When MgInAlO4 in R3m is calculated with r2SCAN, the elastic constant C13 is 119.9 GPa, the elastic constant C33 is 280.8 GPa, the elastic constant C44 is 78.39 GPa, the Poisson's ratio (Hill average) is 0.316, the longitudinal speed of sound in a polycrystal is 7.465 km/s and the transverse speed of sound in a polycrystal is 3.875 km/s.

When ordered FeGe$_{0.25}$Si$_{0.75}$ in R3, No. 146 (+3% biaxial strain in the (0001) plane) is calculated with PBE, the net moment is 0.5 μB per atom.

When Te2Ta2O9 in Fdd2 is calculated with r2SCAN, the mean electron mass is 0.91 electron masses.

As measured, unstrained BP (F-43m) has a static permittivity of 11. We ran PBE on zincblende BP in F$\bar{4}$3m, No. 216 (+0.75% biaxial strain in the (001) plane) and found that its static permittivity is 9.

When Sc$_2$MgGeO$_6$ in P2$_1$/c, No. 14 (at 5 GPa) is calculated with r2SCAN, the longest distance from O to its first shell of neighbours is 2.309 Å and the change in volume is -2.552 %.

When TiTaCAl in R3m, No. 160 (+3% uniaxial strain along [11-20]) is calculated with PBE, the lattice constant c is 20.95 Å, the density is 7.645 g/cm³, the mean distance to the nearest neighbour is 2.320 Å, the shortest distance from C to its first shell of neighbours is 2.101 Å, the longest distance from C to its first shell of neighbours is 2.198 Å and the mean transverse strain is -0.718 %.

When TlSrHg2 in Fm-3m is calculated with LDA, the volume is 25 Å³ per atom.

We ran PBE on SnGeSi2O8 in P2/m (+2% uniaxial strain along [010]) and found that its lattice constant a is 4.408 Å, its lattice constant b is 2.947 Å, its lattice constant c is 8.866 Å, its density is 5.415 g/cm³, its mean distance to the nearest neighbour is 1.842 Å and its shortest distance from Sn to its first shell of neighbours is 2.025 Å.

When AlGaAsSb in R3m, No. 160 is calculated with PET-OMat-S (machine-learned potential), the shear modulus (Hill average) is 30.98 GPa, the Young's modulus (Hill average) is 77.74 GPa, the elastic constant C11 is 97.37 GPa, the elastic constant C12 is 32.38 GPa, the elastic constant C13 is 26.82 GPa and the elastic constant C33 is 108.7 GPa.

We ran PBEsol on AgPtLa$_2$Ge$_2$ in P$\bar{6}$m2, No. 187 and found that its density of states within about 0.2 eV of the Fermi level is 0.607 states/eV per atom.

When NiRuGe$_2$ in P4/mmm, No. 123 (+3% biaxial strain in the (001) plane) is calculated with SevenNet-0 (machine-learned potential), the volume is 14 Å³ per atom.

When Mo2BC in I-4m2 (+2% biaxial strain in the (001) plane) is calculated with PBE, the density of states within about 0.2 eV of the Fermi level is 0.476 states/eV per atom.

When BiSCl (Pnma) is measured, the band gap is 1.89 eV (SbSI type). When demicheleite-(Cl) (BiSCl) in Pnma, No. 62 is calculated with PBE, the computed smallest direct gap is 1.949 eV.

Experiment gives TiN (Fm-3m) a bulk modulus of 277 GPa. We ran r2SCAN on osbornite (TiN) and found that its bulk modulus is 295 GPa.

We ran PBE on CoMnSr$_2$O$_6$ in P4/mmm, No. 123 and found that its density of states within about 0.2 eV of the Fermi level is 0.586 states/eV per atom, its spin polarisation near the Fermi level is 7.77 % and its largest spin moment on one atom is 2.325 μB.

When GaCu$_2$N$_2$I in I$\bar{4}$m2, No. 119 is calculated with SevenNet-l3i5 (machine-learned potential), the shear modulus (Hill average) is 26.30 GPa, the Young's modulus (Hill average) is 73.27 GPa, the elastic constant C11 is 158.3 GPa, the elastic constant C12 is 126.2 GPa, the elastic constant C13 is 83.06 GPa and the elastic constant C33 is 140.1 GPa.

We ran PBEsol on rhombohedral perovskite AlLaO$_3$ (+0.75% uniaxial strain along [11-20]) and found that its energy relative to the unstrained cell is 0.323 meV/atom and its uniaxial stress, positive in tension is 1.826 GPa.

When Cr$_3$Ge$_2$ in P$\bar{6}$m2, No. 187 is calculated with LDA, the elastic constant C33 is 372.4 GPa, the elastic constant C44 is 56.36 GPa, the Poisson's ratio (Hill average) is 0.350, the longitudinal speed of sound in a polycrystal is 6.318 km/s, the transverse speed of sound in a polycrystal is 3.038 km/s and the elastic Debye temperature is 430.1 K.

We ran PBEsol on ZrWO5 in Pmn21 (+3.6% biaxial strain in the (010) plane) and found that its lattice constant a is 3.977 Å and its lattice constant c is 13.87 Å.

We ran rVV10 on ZnPbSe$_2$ in P6$_3$mc, No. 186 and found that its lattice constant a is 4.117 Å, its lattice constant c is 15.42 Å, its density is 6.315 g/cm³ and its mean distance to the nearest neighbour is 2.613 Å.

When GeSSe in P2$_1$/m, No. 11 is calculated with LDA (remark: without LO-TO splitting), the top optical phonon is 351 cm⁻¹.

When unstrained InGaO3 (P63/mmc) is measured, the volume is 11.42 Å³/atom (diffraction). We ran r2SCAN on InGaO3 in R-3 (+0.5% biaxial strain in the (0001) plane) and found that its volume is 11 Å³ per atom.

We ran PBE on TiHf$_2$N$_3$ in Immm, No. 71 (+1.6% biaxial strain in the (001) plane, other dimensions held) and found that its mean distance to the nearest neighbour is 2.239 Å, its shortest distance from Hf to its first shell of neighbours is 2.234 Å and its longest distance from Hf to its first shell of neighbours is 2.267 Å.

We ran LDA on InCu$_2$ScO$_4$ in P$\bar{3}$m1, No. 164 and found that its volume is 13 Å³ per atom.